hcp Co [P63/mmc] / revPBE+D3 / longitudinal speed of sound: 6.52 km/s / transverse speed of sound: 3.60 km/s / Debye temperature: 544 K; vs measured: longitudinal speed of sound 5730 m/s (hcp, 293 K), transverse speed of sound 3 km/s, Debye temperature 445 K (hcp)
α-Sm [R-3m] / r2SCAN+rVV10 / longitudinal speed of sound: 2.94 km/s / transverse speed of sound: 1.74 km/s / Debye temperature: 177 K; vs measured: longitudinal speed of sound 2.89 km/s, transverse speed of sound 1.618 km/s (293 K), Debye temperature 165 K (298 K, from elastic constants)
Pb [Fm-3m] / LAK / longitudinal speed of sound: 2.13 km/s / transverse speed of sound: 0.972 km/s / Debye temperature: 98.3 K; vs measured: longitudinal speed of sound 1960 m/s (298 K, rolled), transverse speed of sound 690 m/s (298 K, rolled), Debye temperature 105 K (0 K, from elastic constants)
rocksalt YS [Fm-3m] / revTPSS / longitudinal speed of sound: 5.78 km/s / transverse speed of sound: 3.11 km/s / Debye temperature: 348 K; vs measured: longitudinal speed of sound 5.794 km/s (single crystal, isotropic average of ultrasonic single-crystal elastic constants), transverse speed of sound 3181 m/s (NaCl type, polycrystal), Debye temperature 370 K (from elastic constants, calculated from measured sound velocities, sound velocity)
Mg2Si [Fm-3m] / DFT-r2SCAN / longitudinal speed of sound: 7.95 km/s / transverse speed of sound: 5.06 km/s / Debye temperature: 598 K; vs measured: Debye temperature 450 K (300 K)
rock-salt ZrC [Fm-3m] / r2SCAN+D3 / longitudinal speed of sound: 8.42 km/s / transverse speed of sound: 5.15 km/s / Debye temperature: 721 K; vs measured: longitudinal speed of sound 8.24 km/s (298 K), Debye temperature 617 K (NaCl type, 298 K, diffraction, X-ray Debye-Waller factors)
KF [Fm-3m] / SCAN / longitudinal speed of sound: 4.85 km/s / transverse speed of sound: 2.64 km/s / Debye temperature: 323 K; vs measured: longitudinal speed of sound 4.63 km/s (rock salt, polycrystal), transverse speed of sound 2.587 km/s (298 K), Debye temperature 333 K (rocksalt, calorimetric, low-temperature limit)
double perovskite Ba2NiWO6 / BEEF-vdW / longitudinal speed of sound: 5.28 km/s / transverse speed of sound: 2.93 km/s / Debye temperature: 405 K
rhombohedral B4C [R-3m] / vdW-DF3-opt2 / longitudinal speed of sound: 13.6 km/s / transverse speed of sound: 8.38 km/s / Debye temperature: 1409 K; vs measured: longitudinal speed of sound 13.3 km/s, transverse speed of sound 8.897 km/s (polycrystal, ultrasonic), Debye temperature 1480 K (polycrystal, from elastic constants, ultrasonic pulse-echo overlap)
Lu [P63/mmc] / MS2 / longitudinal speed of sound: 3.08 km/s / transverse speed of sound: 1.83 km/s / Debye temperature: 199 K; vs measured: longitudinal speed of sound 2.765 km/s (293 K), transverse speed of sound 1.574 km/s (293 K), Debye temperature 185 K (hcp)
Yb [Fm-3m] / AM05 / longitudinal speed of sound: 2.08 km/s / transverse speed of sound: 1.20 km/s / Debye temperature: 110 K; vs measured: Yb (fcc, Fm-3m): longitudinal speed of sound 1820 m/s; Yb (phase not stated): Debye temperature 118 K (low-temperature value)
alpha-Ti [P63/mmc] / DFT-PBEsol / longitudinal speed of sound: 6.19 km/s / transverse speed of sound: 3.15 km/s / Debye temperature: 411 K; vs measured: longitudinal speed of sound 6170 m/s (293 K), transverse speed of sound 3.125 km/s (polycrystal, 295 K), Debye temperature 420 K (α, calorimetric)
LaNi12B6 [Cmc21] / revPBE / longitudinal speed of sound: 6.32 km/s / transverse speed of sound: 3.46 km/s / Debye temperature: 523 K
β-PbF2 / SCAN / longitudinal speed of sound: 3.81 km/s / transverse speed of sound: 1.79 km/s / Debye temperature: 232 K; vs measured: longitudinal speed of sound 3.407 km/s (fluorite, single crystal, 298 K, Hill average of single-crystal constants, resonance), transverse speed of sound 1.7 km/s (fluorite, 298 K, Hill average of single-crystal elastic constants, resonance), Debye temperature 218.8 K (fluorite, single crystal, 298 K, from elastic constants, from Hill average velocities, resonance)
LaTe3 [Cmcm] / AM05 / longitudinal speed of sound: 2.22 km/s / transverse speed of sound: 1.33 km/s / Debye temperature: 80.1 K; vs measured: Debye temperature 180 K (from the low-temperature heat capacity, on a single crystal)
Ti2CS MAX phase / revPBE+D3 / longitudinal speed of sound: 9.12 km/s / transverse speed of sound: 5.61 km/s / Debye temperature: 806 K; vs measured: longitudinal speed of sound 8200 m/s, or 8.2 km/s (polycrystal), transverse speed of sound 5248 m/s (polycrystal), Debye temperature 765 K (hexagonal 211 MAX phase, ceramic, calorimetric, specific heat)
AuBe5-type ZrNi5 [F-43m] / r2SCAN+rVV10 / longitudinal speed of sound: 6.20 km/s / transverse speed of sound: 3.39 km/s / Debye temperature: 489 K; vs measured: Debye temperature 485 K (AuBe5 type)
delta-HfN / DFT-r2SCAN / longitudinal speed of sound: 6.04 km/s / transverse speed of sound: 3.45 km/s / Debye temperature: 499 K; vs measured: Debye temperature 421 K (B1, calorimetric, computed per mole of metal atoms only, low-temperature specific heat)
gamma-Si3N4 [Fd-3m] / optB86b-vdW / longitudinal speed of sound: 12.6 km/s / transverse speed of sound: 7.98 km/s / Debye temperature: 1273 K; vs measured: longitudinal speed of sound 12.55 km/s (cubic spinel (gamma), ceramic, Brillouin scattering), transverse speed of sound 7.84 km/s (cubic spinel (gamma), ceramic, Brillouin scattering); Si3N4 (phase not stated): Debye temperature 1150 K
cubic perovskite KTaO3 / rVV10 / longitudinal speed of sound: 7.22 km/s / transverse speed of sound: 4.24 km/s / Debye temperature: 588 K; vs measured: Debye temperature 594 K (cubic perovskite, from elastic constants)
Er3Al5O12 [Ia-3d] / BLYP / longitudinal speed of sound: 7.04 km/s / transverse speed of sound: 4.12 km/s / Debye temperature: 608 K; vs measured: Debye temperature 630 K
KI [Fm-3m] / AM05 / longitudinal speed of sound: 2.39 km/s / transverse speed of sound: 1.35 km/s / Debye temperature: 123 K; vs measured: longitudinal speed of sound 2.54 km/s (rock salt, single crystal, 298 K, Hill average of single-crystal constants, ultrasonic pulse), transverse speed of sound 1.387 km/s (rock salt, single crystal, 298 K, Hill average of single-crystal constants, ultrasonic pulse), Debye temperature 132 K (rocksalt, calorimetric, low-temperature limit)
1T-CrTe2 [P-3m1] / DFT-PBEsol / longitudinal speed of sound: 3.21 km/s / transverse speed of sound: 1.76 km/s / Debye temperature: 198 K
scheelite CaWO4 / rev-vdW-DF2 / longitudinal speed of sound: 4.59 km/s / transverse speed of sound: 2.42 km/s / Debye temperature: 339 K; vs measured: longitudinal speed of sound 4.697 km/s (tetragonal, 293 K, Hill average of measured adiabatic single-crystal elastic constants), transverse speed of sound 2.466 km/s (tetragonal, 293 K, Hill average of measured adiabatic single-crystal elastic constants), Debye temperature 349.1 K (tetragonal, 293 K, from elastic constants, Hill average of single-crystal elastic constants)